First-principles data

CsCl-type GaIr in Pm-3m, No. 221 was studied in RPBE, where its unit-cell edge length a equals 3.075 Å. As measured, it has a = 3.004 Å (diffraction).
Within r²SCAN, the fcc-Ir0.667Ru0.333 random alloy is found to have a cell length a of 3.824 Å, an average Ir-Ir nearest-neighbor distance of 2.713 Å, a mean Ir-Ru bond length of 2.699 Å and an average Ru-Ru nearest-neighbor distance of 2.687 Å.
indium-doped Al0.83Sc0.17N, rocksalt phase, doping level 12.5% of cation sites (stress-free, one quasi-random Al34Sc8In6N48 cell) was studied in GGA-PBEsol (remark: not checked against measurements), where its cell parameter a equals 4.220 Å.
Within LDA, wurtzite Zn0.67Mg0.33O with Na on 4.17% of the cation sites and compensating vacancies on 2.08% of the O sites (stress-free, one quasi-random Zn30Mg16Na2O47 cell) (remark: not checked against measurements) is found to have a cell parameter a of 3.226 Å and a unit-cell dimension along the c axis of 5.120 Å.
Within r²SCAN+rVV10, w-Zn0.917Ca0.083O with a 180° domain wall on (10-10) (the zigzag inversion boundary IDB*, one random arrangement of 216 sites) is found to have a lattice parameter a of a single domain of 3.269 Å and a single-domain lattice constant c of 5.218 Å.
Pca2₁ Hf0.5Zr0.5O2 with 6.25% La on cation sites, compensated by vacancies on 1.56% of O sites ((111) film at +2% biaxial strain, one quasi-random Hf15Zr15La2O63 cell) was studied in GGA-PBEsol (remark: not checked against measurements), where its cell parameter a equals 5.312 Å, its lattice parameter b equals 5.104 Å and its unit-cell dimension along the c axis equals 5.133 Å.
Within r²SCAN+rVV10, Zr-doped anatase TiO2 (1 Zr replacing Ti per 8 f.u.) ((001) film at -2% biaxial strain, space group P1, the ideal anatase cell's axes a ≤ b) (remark: not checked against measurements) is found to have a lattice parameter along the a axis of 3.725 Å, a b of 3.725 Å, a length of lattice vector c of 9.993 Å and a formula unit volume Vfu of 34.67 Å^3.
BaTiO3 perovskite with 2 Nb on Ti sites and 1 barium vacancy per 8 f.u. (lowest arrangement found, stress-free, space group Cm, pseudocubic axes a ≤ b ≤ c) was studied in GGA-PBEsol (remark: not checked against measurements), where its lattice parameter along the a axis equals 3.991 Å, its b equals 3.991 Å, its length of lattice vector c equals 4.002 Å, its formula unit volume Vfu equals 63.75 Å^3, its mean octahedron–anion–octahedron bond angle equals 173.6 degrees and its maximum angular distortion of the unit cell from 90° equals 0.2 degrees.
the perovskite compound LaScO3 ((001) film at -1% biaxial strain, space group P21/m, pseudocubic axes a ≤ b) was studied in LDA (remark: not checked against measurements), where its lattice parameter along the a axis equals 3.953 Å, its b equals 3.953 Å, its length of lattice vector c equals 4.030 Å, its formula unit volume Vfu equals 62.96 Å^3, its mean octahedron–anion–octahedron bond angle equals 148.5 degrees and its maximum angular distortion of the unit cell from 90° equals 1.1 degrees.
Within r²SCAN, calcium and tantalum co-doped AlN, hexagonal BN-like polymorph with planarity enforced, 33.3% and 16.7% of cation sites respectively (stress-free, one quasi-random Al24Ca16Ta8N48 cell) (remark: not checked against measurements) is found to have a cell parameter a of 3.651 Å and a unit-cell dimension along the c axis of 4.379 Å.
gallium-doped Al0.83Sc0.17N, rocksalt phase, doping level 50% of cation sites (stress-free, one quasi-random Ga24Al16Sc8N48 cell) was studied in GGA-PBEsol, where its cell parameter a equals 4.216 Å.
Within LDA, wurtzite AlN with B on 16.7% of the cation sites ((0001) film at -3% biaxial strain, one quasi-random Al40B8N48 cell) (remark: not checked against measurements) is found to have a cell parameter a of 2.912 Å and a unit-cell dimension along the c axis of 4.898 Å.
sphalerite-type AlN with Cr occupying 50% of the cation sublattice (stress-free, one quasi-random Al24Cr24N48 cell) was studied in LDA (remark: not checked against measurements; an electronic state is unsure), where its cell parameter a equals 4.333 Å.
Within GGA-PBEsol, wurtzite AlN:Zr with 6.25% cation-site substitution and 2.08% of cation sites vacant for charge compensation ((0001) film at 0% biaxial strain, one quasi-random Al44Zr3N48 cell) (remark: not checked against measurements) is found to have a cell parameter a of 3.158 Å and a unit-cell dimension along the c axis of 4.960 Å.
Within GGA-PBEsol, Ga0.75Sc0.25N, layered hexagonal, buckling suppressed by constraint, In dopant on 8.33% of cation sites (stress-free, one quasi-random Ga32Sc12In4N48 cell) (remark: not checked against measurements) is found to have a cell parameter a of 3.451 Å and a unit-cell dimension along the c axis of 4.605 Å.
polar o-ZrO2 with 3.12% of the cations replaced by Ce (stress-free, one quasi-random Zr31CeO64 cell) was studied in r²SCAN+rVV10, where its cell parameter a equals 5.280 Å, its lattice parameter b equals 5.075 Å and its unit-cell dimension along the c axis equals 5.096 Å.
Within HSE, boron- and lutetium-codoped wurtzite AlN, with 8.33% and 8.33% of cation sites occupied, respectively (stress-free, one quasi-random Al40B4Lu4N48 cell) (remark: not checked against measurements) is found to have a cell parameter a of 3.123 Å and a unit-cell dimension along the c axis of 4.941 Å.
hexagonal GaHf5Sn3 in P6_3/mcm, No. 193 was studied in r²SCAN, where its unit-cell edge length a equals 8.601 Å and its length of lattice vector c equals 5.804 Å. As measured, it has a = 8.556, c = 5.786 Å (single crystal, single-crystal X-ray diffraction).
cubic rocksalt (B1) AlN doped with silicon on 6.25% of the cation sites, charge-balanced by vacancies on 2.08% of the cation sites (stress-free, one quasi-random Al44Si3N48 cell) was studied in r²SCAN+rVV10 (remark: not checked against measurements), where its cell parameter a equals 4.024 Å.
Within GGA-PBEsol, w-AlN:Y with Y at 25% of cation sites, located in every other (0001) cation plane (stress-free, Al36Y12N48 cell) (remark: not checked against measurements) is found to have a cell parameter a of 3.285 Å and a unit-cell dimension along the c axis of 5.178 Å.
Within LDA, polar o-HfO2 with 18.8% of the cations replaced by Ti (stress-free, one quasi-random Hf26Ti6O64 cell) (remark: not checked against measurements) is found to have a cell parameter a of 5.145 Å, a lattice parameter b of 4.917 Å and a unit-cell dimension along the c axis of 4.952 Å.
Within GGA-PBEsol, indium-doped AlN, rocksalt phase, doping level 4.17% of cation sites (stress-free, one quasi-random Al46In2N48 cell) (remark: not checked against measurements) is found to have a cell parameter a of 4.078 Å.
Within LDA, Ba-substituted perovskite SrTiO3 (1 Ba on Sr sites per 4 formula units) ((110) film clamped to the lattice of SrRuO3, space group Pmm2, pseudocubic axes a ≤ b) (remark: not checked against measurements; functionals give different space groups; for one orientation of the dopants) is found to have a lattice parameter along the a axis of 3.878 Å, a b of 3.878 Å, a length of lattice vector c of 3.864 Å, a formula unit volume Vfu of 58.10 Å^3, a mean octahedron–anion–octahedron bond angle of 176.1 degrees and a maximum angular distortion of the unit cell from 90° of 0.4 degrees.
gadolinium-doped Al0.83Sc0.17N, rocksalt phase, doping level 4.17% of cation sites (stress-free, one quasi-random Al38Sc8Gd2N48 cell) was studied in r²SCAN (remark: not checked against measurements), where its cell parameter a equals 4.189 Å.